| formula | symmetry | method | remark | calculated energy band gap [eV] | experiment |
|---|---|---|---|---|---|
| Bi3CaGe3Sb5O24 | P3, #143 | DFT (r2SCAN) | - | 2.68 | - |
| KTe2O6 | C2/m, #12 | hybrid DFT (HSE06) | - | 2.51 | - |
| Ta2ZrO7 | C2, #5 | hybrid DFT (HSE06) | - | 4.24 | - |
| ordered W0.5Mo0.5S2 | R3m, #160 | hybrid DFT (HSE06) | - | 1.32 | W0.5Mo0.5S2 (R3m): optical gap 1.87 eV (nanostructure, 1 layer, 295 K, reflectance contrast) |
| Ca2PtSi | Cmcm | hybrid DFT (HSE06) | - | 0.00 | - |
| Ag2CrIO6 | R3 | DFT (r2SCAN) | - | 0.60 | - |
| ordered In0.5Al0.5F2 | Cc, #9 | an optimally tuned hybrid with spin-orbit coupling | - | 4.07 | - |
| AlTe | R3m | r2SCAN+rVV10 | - | 1.13 | - |
| SnCuYSe3 | R3m, #160 | hybrid DFT (HSE06) | - | 1.13 | - |
| InIr4Sc3 | Im-3m, #229 | DFT (r2SCAN) | - | 0.00 | - |
| half-Heusler NiHfSi | - | hybrid DFT (HSE06) | - | 0.89 | - |
| Bi3SnNa | R3m, #160 | r2SCAN+rVV10 | - | 0.00 | - |
| antifluorite magnesium germanide | - | G0W0 with spin-orbit coupling | - | 0.69 | band gap 0.55 eV (cubic) |
| MgHfTeO6 | P42nm | hybrid DFT (HSE06) | - | 4.62 | - |
| ordered MgHf0.5Ti0.5O3 | R3, #146 | hybrid DFT (HSE06) | - | 5.55 | - |
| Ta3HfCu2AgO11 | C2/c, #15 | r2SCAN+U | - | 2.51 | - |
| V2TaO4F2 | P42/mnm, #136 | DFT (r2SCAN) | - | 0.00 | - |
| Be3ZnSe4 | P-43m, #215 | DD-r2SCANH with spin-orbit coupling | - | 3.95 | - |
| silicon diselenide | I-42d, #122 | hybrid DFT (HSE06) | - | 3.28 | SiSe2 (phase not stated): band gap 2.4 eV |
| GeSb4Se4 | P-3m1, #164 | r2SCAN+D4 | without spin-orbit coupling | 0.00 | - |
| CdZnIn4Sn2As8 | C2 | hybrid DFT (HSE06) | - | 0.29 | - |
| copper antimony disulfide | C2/c, #15 | r2SCAN+rVV10 | - | 1.18 | CuSbS2 (Pnma): band gap 1.5 eV (approximate) |
| Al18Mn3C11 | P2/c, #13 | DFT (r2SCAN) | - | 0.00 | - |
| MgZnGe2As4 | I-4 | hybrid DFT (HSE06) | - | 1.15 | - |